Simulation summary

Fe2HfSi2 (Pbcm), (010) slab, 3.5 Å film by PBEsol+DMFT → largest lasting moment of a d shell in the paramagnet 1.016 μB, largest instantaneous moment of a d shell 2.011 μB, mass enhancement of the quasiparticles 2.136
ScNi2AsO6 (R3), neutral V(Ni) defect (site 2 of 2), 40-atom cell, from the pure elements by DFT-HSE06 (remark: doubtful: it includes the strain energy of another functional's geometry) → defect formation energy 4.8 eV
Hf3S4Te2 (P-3m1), neutral V(S) defect (site 2 of 2), 36-atom cell by TASK → density of states within about 0.4 eV of the Fermi level 0.163 states/eV per atom
BaSnO3 (C2/c) by DFT-r2SCAN → volume 17 Å³ per atom [lab value: BaSnO3 (Pm-3m): volume = 13.87 Å³/atom (diffraction)]
Sr10Si10O (C2/m), neutral N interstitial, 42-atom cell by DFT-r2SCAN → largest shift of a host atom 0.223 Å
CaRuO3 (P6322), Na substituting for Ca, 1 in 6 by DFT-HSE06 (remark: doubtful: the cells may differ in a second way, such as a distortion that only some of them made, so their differences needn't come from the stated change) → density of states within about 0.4 eV of the Fermi level 0.271 states/eV per atom
LiNbO2 (R3m) by r2SCAN+D3(BJ) → calculated band gap 1.9 eV
LiCa2RuO6 (P21/c), neutral Li(Ru) defect, 40-atom cell, from the pure elements by MACE-MPA-0 (machine-learned potential) → defect formation energy 6.5 eV